Computed values

At the revPBE+D3(BJ) level, Cu4O10SSe (Cm, monoclinic) shows a density of states within about 0.4 eV of the Fermi level of 0.268 states/eV per atom and a largest spin moment on one atom of 0.461 μB. According to PBE, hcp Co has a density of states within about 0.4 eV of the Fermi level of 0.966 states/eV per atom, a spin polarisation near the Fermi level of -47.48 % and a largest spin moment on one atom of 1.616 μB. Experimentally, it has an ordered moment of 1.71 μB (powder, for Co). According to PBE, B$_{\mathrm{C}}$ (site 1 of 4) in ordered Ge$_{0.5}$Si$_2$Sn$_{0.5}$C$_2$ (P3m1) (substituted fraction x = 1/12) has a density of states within about 0.4 eV of the Fermi level of 0.077 states/eV per atom. According to PBEsol, v$_{\mathrm{B}}^{0}$ (site 2 of 2) in NiFeB$_2$ (Amm2) (24-atom simulation cell) has a density of states within about 0.4 eV of the Fermi level of 0.496 states/eV per atom, a spin polarisation near the Fermi level of -13.73 %, a net spin moment of the cell of 4.605 μB and a largest spin moment on one atom of 1.165 μB. At the PBEsol level, Nb$_2$Al (P6$_3$/mmc) shows a density of states within about 0.4 eV of the Fermi level of 0.728 states/eV per atom. At the LAK level, Sb substituting for Si (next to 2 Mo, 6 Si, 3 Ti and 1 W) in Ti2WMoSi4 (Pmm2) (25% Sb) shows a density of states within about 0.4 eV of the Fermi level of 0.517 states/eV per atom. According to PBEsol, Si6CSn5 (Cm) has a density of states within about 0.4 eV of the Fermi level of 0.389 states/eV per atom. At the PBE level, Br substituting for Se in In3Ga2Te3Se2 (C2/m) (25% Br) shows a density of states within about 0.4 eV of the Fermi level of 0.439 states/eV per atom.